DFT (r2SCAN) predicts that Ba2 N5 P1 W1 in Pm has a volume of 19 Å³/atom.
r2SCAN+rVV10 gives the scandium niobium selenide ScNbSe₄ in P2 a formation energy of -1.3 eV/atom.
r2SCAN+U gives nickel pyrovanadate (Ni₂V₂O₇) in C2/c a volume of 13 Å³/atom. Experiment gives Ni2V2O7 (P21/c) a volume of 11.33 Å³/atom (diffraction).
DFT (r2SCAN) gives Al2 O5 Si1 in P4₂/mnm a calculated band gap of 4.0 eV. In the lab, Al2 O5 Si1 (Pnma) shows a band gap of 9.1 eV (single crystal, XPS valence edge plus core-level electron energy loss onset).
derived from diffusion Monte Carlo on cohesion (with LDA's fixed nodes) and from the RPA on formation and cohesion (on r2SCAN's orbitals) predicts that C5N4 in R3c has a shortfall of the RPA's cohesive energy of 0.29 eV per atom.
r2SCAN+rVV10 gives LaTe3 in Cmcm a formation energy of -1.3 eV/atom.
DFT (r2SCAN) predicts that the strontium scandium antimonide Sr₃Sc₃Sb₄ in P2/m has a formation energy of -1.1 eV/atom.
DFT (r2SCAN) predicts that the silver scandium molybdenum oxide AgScMoO₅ in I4/mmm has a magnetic moment of 0.0 μB/atom.
r2SCAN+U predicts that the nickel iron aluminum oxide Ni₂Fe₃AlO₈ in Imma has a calculated least direct gap of 2.20 eV.
DFT (r2SCAN) predicts that intermetallic SrLaAl in P2/m has a largest atomic moment of 0.15 μB, a magnetisation of 0.00 T, a size of the spin polarisation at Fermi level of 0.00 % and a lead of parallel spins over the best other order of -22 meV per magnetic atom.
r2SCAN+rVV10 predicts that the yttrium gold phosphide YAu₃P₂ in Ibam has a formation energy of -0.5 eV/atom.
DFT (r2SCAN) gives the (210) surface of MoSi in Pm-3m a surface energy of 1.5 J/m2.
DFT (r2SCAN) gives the (011̄3) facet of barium lead germanide Ba₃Pb₄Ge₂ in P3̄m1 a work function of 3.5 eV.
r2SCAN+rVV10 gives the (010) surface of GaSe in Pmn21 an ionization potential of 6.2 eV. In experiments on GaSe (P-6m2), the ionisation energy is 5.4 eV (ultraviolet photoemission in ultrahigh vacuum).
r2SCAN+U gives SrAcFeReO6 in P4/mmm a formation energy of -2.6 eV/atom.
DFT (r2SCAN) gives the copper hafnium fluoride CuHfF₂ in P2 (remark: the magnetic order is undecided) a largest atomic moment of 0.14 μB, a magnetisation of 0.02 T and a size of the spin polarisation at Fermi level of 3 %.